With SCAN, we obtain for BaSrHfNbO6 in F-43m a volume per atom of 14 A^3/atom.

Calculations on MgCdZn2S4 in I-42m with GGA-PBEsol yield a volume per atom of 21 A^3/atom.

With AM05, we obtain for Ti2MoNi in Cmmm a volume per atom of 14 A^3/atom.

With r2SCAN meta-GGA, we obtain for MgMnSi in P4/nmm a volume per atom of 16 A^3/atom.

With revTPSS, we obtain for B3P2Sb in P3m1 a volume per atom of 14 A^3/atom.

With HSE12s, we obtain for SrFeN in P4/nmm a volume per atom of 19 A^3/atom.

With r2SCAN meta-GGA, we obtain for Sr3As2 in P-3m1 (remark: doubtful: it relaxed to a cell whose proportions differ from the given one's by over 8%) a volume per atom of 34 A^3/atom.

Calculations on AgGa5S4Se4 in P-42m with r2SCAN meta-GGA yield a volume per atom of 24 A^3/atom.

Calculations on PtRhAl2 in I-4m2 with r2SCAN+rVV10 yield a volume per atom of 14 A^3/atom.

Calculations on MgPbP2O8 in C2/m with r2SCAN+rVV10 yield a volume per atom of 12 A^3/atom.

Calculations on BN in F-43m with MACE-MPA-0+D3(BJ) (machine-learned potential) yield a volume per atom of 6 A^3/atom. In the lab, it shows a volume of 5.91 Å³/atom (diffraction).

Calculations on KHO in Cmc21 with r2SCAN+rVV10 yield a volume per atom of 13 A^3/atom. As measured, KHO (P21/c) has a volume of 14.04 Å³/atom (diffraction).

With MACE-MPA-0 (machine-learned potential), we obtain for Au2Al2SeS3 in C2 a volume per atom of 22 A^3/atom.

With HSE06 hybrid DFT, we obtain for InAl5Sb6 in R3 a volume per atom of 30 A^3/atom.

With PET-MAD-S 1.6 (machine-learned potential), we obtain for CsLiGeF6 in P312 a volume per atom of 17 A^3/atom.

With r2SCAN meta-GGA, we obtain for BaSrCu3O5 in Amm2 (-3% biaxial strain in the (001) plane) a volume per atom of 14 A^3/atom.